First-principles data

crystal	space group	case	observed	theory	volume [Å³ per atom]
face-centered cubic Pt	-	-1.5% isotropic strain within the (001) plane	unstrained Pt (Fm-3m): volume = 15.08 Å³/atom (diffraction)	MEAM (force field)	15
PbSi3C2Ge2	#8	-	-	DFT-PBEsol	18